Li at the Ga position in GaZr2C (No. 160) (site fraction 1/7) was studied in DFT-r2SCAN, where its substitution energy equals 1.85 eV.
Within DFT-HSE06, the (010) La4N2O3 surface (No. 12) (3.7 Å thick film) is found to have a surface energy of 0.79 J/m2.
CaSr3Ba4Te8 (No. 166) was studied in DFT-PBEsol, where its electron effective mass equals 0.35 m_e.
the (010) BeGeN2 surface (No. 33) (8.9 Å thick film) was studied in HISS+SOC, where its calculated smallest direct gap equals 4.534 eV. Measurements on bulk BeGeN2 (Pmc21) find a band gap of 4.9 eV (powder, diffuse reflectance).
Within DFT-PBEsol, the (110) FeTa5 surface (No. 123) (6.7 Å thick film) is found to have a mean distance to the nearest neighbour of 2.658 Å, a distance between the film's outermost nuclei of 4.569 Å and a shortest distance between two atoms of 2.449 Å.
A freestanding sheet of PtZrSe2Te2 (No. 8) (2 monolayers) was studied in HSEsol, where its calculated smallest direct gap equals 0.855 eV.
Mg at the Ag position in Ag2Pd9Mo (No. 123) (site fraction 1/4) was studied in DFT-r2SCAN, where its density of states within about 0.4 eV of the Fermi level equals 0.884 states/eV per atom.
Within DFT-HSE06, C at the P position in Sc8P3S4O (No. 166) (site fraction 1/6) is found to have a substitution energy of 1.19 eV.
A neutral Zr vacancy defect (site 1 of 2) in NbZr4C5 (No. 166) (30-atom supercell, referenced to the pure elements) was studied in SG4 (remark: doubtful: it includes the strain energy of another functional's geometry), where its formation energy equals 8.75 eV.
The neutral O interstitial in AuPt5Ca6 (No. 71) (cell size N_atoms = 24) was studied in BEEF-vdW, where its density of states within about 0.4 eV of the Fermi level equals 0.246 states/eV per atom.
Within DFT-r2SCAN, the (001) Ga5CoIr6 surface (No. 71) (12.7 Å thick film) (remark: doubtful: it includes the strain energy of another functional's geometry) is found to have a surface energy of 1.54 J/m2.
Within DFT-PBEsol, the (11-20) Cu4Ag3 surface (No. 166) (6.8 Å thick film) is found to have a surface energy of 1.32 J/m2.
A neutral Cu-on-Sc antisite (9-fold site) in Cu2Sc2Si3 (No. 11) (28-atom supercell, referenced to the pure elements) was studied in DFT-HSE06 (remark: doubtful: it includes the strain energy of another functional's geometry), where its formation energy equals 3.33 eV.
the (010) PdCsCl3 surface (No. 72) (13.6 Å thick film) was studied in HSE12+SOC, where its calculated band gap equals 3.78 eV.
Within MACE-MPA-0 (machine-learned potential), Au2Cu7Ti (No. 12) is found to have a formation energy of -0.06 eV/atom.
A neutral Te vacancy defect (next to 1 Bi, 3 In and 2 Sb) in BiIn2SbTe4 (No. 10) (cell size N_atoms = 32) was studied in r²SCAN+D4, where its calculated gap between filled and empty levels equals 0.000 eV.
Within DFT (LDA), the (101) Mo2VB2 surface (No. 127) (5.5 Å thick film) is found to have a work function of 4.44 eV.
the (001) VNb2C2 surface (No. 12) (5.5 Å thick film) was studied in r²SCAN+D3(BJ)-ATM+SOC, where its surface energy equals 2.95 J/m2.
Within DFT-PBEsol, Mo6WNb2 (No. 12) (remark: without LO-TO splitting) is found to have a highest zone-center phonon of 267 cm-1.
A neutral S vacancy defect (site 1 of 3) in Zn4S3Te (No. 160) (cell size N_atoms = 32) was studied in B3LYP, where its calculated gap between filled and empty levels equals 0.953 eV.
Within DFT-r2SCAN, Sr4PoS3 (No. 221) is found to have a static dielectric constant of 14.7.
Within r²SCAN+rVV10, Co substituting for Ni in VNi2Al (Fm-3m) (1 in 16) (remark: doubtful) is found to have a substitution energy of -0.05 eV.
the (010) La2OS2 surface (No. 36) (15.3 Å thick film) was studied in DFT-r2SCAN, where its ionization potential equals 4.88 eV.
Within DFT-r2SCAN, the (010) InCuAg4 surface (No. 38) (8.8 Å thick film) is found to have a surface energy of 0.86 J/m2.